revPBE run on Sr3MgNb2O9 [P-3m1] finished: calculated lowest direct band-gap energy E_dir = 2.985 eV
rSCAN run on zinc-blende CuCl [F-43m] finished: calculated lowest direct band-gap energy E_dir = 0.936 eV [expt.: band gap 3.4 eV (direct)]
MACE-MPA-0 (machine-learned potential) run on ordered Sn0.5Si0.5O2 [F-43m] finished: arithmetic mean of the Voigt and Reuss shear moduli = 25.42 GPa, VRH-averaged elastic modulus E = 70.34 GPa, C11 = 117.0 GPa, C12 = 92.66 GPa, C44 = 41.38 GPa, VRH Poisson's ratio = 0.384
PBE run on NbO4Sc [Cmmm], (010) plane strained biaxially by +2.4% finished: reciprocal of the direction-averaged inverse hole effective mass = 2.150 mₑ, total energy per atom referenced to zero strain = 21.74 meV atom⁻¹, mean in-plane normal stress in the tension-positive convention = 11.65 GPa
PBEsol run on O5TiW [Pm], external pressure of 7.5 GPa finished: reciprocal of the direction-averaged inverse hole effective mass = 1.847 mₑ
PBEsol run on LiAuF6 [R-3], -1.6% biaxial strain in the (0001) plane finished: total energy per atom referenced to zero strain = 0.495 meV atom⁻¹, mean in-plane normal stress in the tension-positive convention = -0.423 GPa
vdW-DF-cx run on ordered Ta0.25Nb0.75C [Cmmm] finished: density of states within about 0.2 eV of the Fermi energy = 0.348 states/eV per atom
SevenNet-l3i5 (machine-learned potential) run on Ga2AsSb [P3m1] finished: compression modulus = 44 GPa
optB88-vdW run on BeLa2P2Te [P-6m2] finished: formation enthalpy = -1.0 eV per atom
SevenNet-l3i5 (machine-learned potential) run on hexagonal-diamond Ge [P63/mmc] finished: average volume per atom = 24 Å³/atom [expt.: Ge (Fd-3m): volume 22.63 Å³/atom (diffraction)]
PBE run on La2CoIn5Ga5 [I-4m2], +1% biaxial strain in the (100) plane, other dimensions held finished: average nearest-neighbor distance = 2.788 angstrom, shortest In nearest-neighbour distance = 2.815 angstrom, longest center-to-vertex distance in the In coordination polyhedron = 3.228 angstrom
PBE run on CuScSe4Zn2 [I-42m], (001) plane strained biaxially by -3% finished: average volume per atom = 24 Å³/atom
PBEsol run on GeO4Ti [Cmmm], at the lattice parameters of HfGeO4 (remark: without LO-TO splitting) finished: maximum zone-center phonon frequency (no LO-TO splitting) = 691 1/cm
MACE-MPA-0 (machine-learned potential) run on Cu2NiPt [Pmm2] finished: arithmetic mean of the Voigt and Reuss shear moduli = 62.89 GPa, VRH-averaged elastic modulus E = 167.8 GPa, VRH Poisson's ratio = 0.334, polycrystalline longitudinal sound velocity = 4.506 km s⁻¹, transverse sound velocity v_t of the polycrystalline aggregate = 2.250 km s⁻¹, Debye temperature from elastic constants = 321.9 K
r2SCAN run on Al4CoNiPt2 [Amm2], (001) biaxial strain, ε_∥ = +4.5%, ε_⊥ = 0 finished: calculated bandgap = 0.0 eV
PBE run on AlH3O3 [P212121], (001) biaxial strain, ε_∥ = +2%, ε_⊥ = 0 finished: electron band mass = 0.41 mₑ
HSE06 run on S7SeSn3V [P3m1] finished: maximum local spin moment = 1.236 μ_B
PBE+U run on CuOTeY [Pmm2] finished: calculated bandgap = 0.0 eV
PBE run on ordered Sn0.2Si0.8 [R-3m], (10-10) biaxial strain, ε_∥ = +2.4%, ε_⊥ = 0 finished: average nearest-neighbor distance = 2.445 angstrom, shortest Sn nearest-neighbour distance = 2.560 angstrom, longest center-to-vertex distance in the Sn coordination polyhedron = 2.685 angstrom
LDA run on wurtzite BeTe finished: average volume per atom = 21 Å³/atom
r2SCAN run on SiO2 [C2] finished: formation enthalpy = -3.0 eV per atom [expt.: SiO2 (alpha quartz, P3121): formation enthalpy -910.7 kJ/mol (single crystal, 298.15 K)]
PET-MAD-S 1.6 (machine-learned potential) run on Cl2INa3 [P-3m1], (0001) plane strained biaxially by +0.8% finished: lowest optical phonon frequency at Γ (imaginary shown as negative) = 65.66 1/cm
PBE run on MoNbTe4 [P-6m2] finished: density of states within about 0.2 eV of the Fermi energy = 0.568 states/eV per atom
PBEsol run on Mg2Pb2Zn [P2/c] finished: density of states within about 0.2 eV of the Fermi energy = 0.423 states/eV per atom
PET-OMat-S (machine-learned potential) run on tetragonal RuTa finished: lowest optical phonon frequency at Γ (imaginary shown as negative) = 142.2 1/cm
PBE run on ordered SnS0.5Se0.5 [R-3m] finished: crystallographic density D_x = 5.482 g cm⁻³, average nearest-neighbor distance = 2.957 angstrom, lattice parameter along the a axis = 4.211 angstrom, unit-cell parameter c = 20.61 angstrom, mean distance between the tin site and the 6 closest atoms = 2.978 angstrom
PET-OMat-S (machine-learned potential) run on rock-salt BaTe, -2.4% [001] uniaxial strain finished: total energy per atom referenced to zero strain = 5.696 meV atom⁻¹, axial stress under uniaxial loading (tensile positive) = -1.791 GPa
SevenNet-0 (machine-learned potential) run on rhombohedral Sb, (0001) plane strained biaxially by -1% finished: total energy per atom referenced to zero strain = 1.225 meV atom⁻¹, mean in-plane normal stress in the tension-positive convention = -0.620 GPa
HSE06@PBE run on ordered LiTa0.5Nb0.5O3 [R3], +1.2% [0001] uniaxial strain finished: calculated lowest direct band-gap energy E_dir = 5.483 eV
PBEsol run on HfNi3Si2Ge2 [Pm], at 3 GPa finished: crystallographic density D_x = 8.216 g cm⁻³, average nearest-neighbor distance = 2.352 angstrom, mean distance between the nickel site and the 7 closest atoms = 2.447 angstrom
PBE+D3(BJ) run on AsCdIZn [P3m1] (remark: doubtful: the gap is so narrow that the bands may be inverted) finished: electron band mass = 0.05 mₑ
revPBE run on SrAg2 [Fd-3m], on the lattice of NaAg2 finished: density of states within about 0.2 eV of the Fermi energy = 0.701 states/eV per atom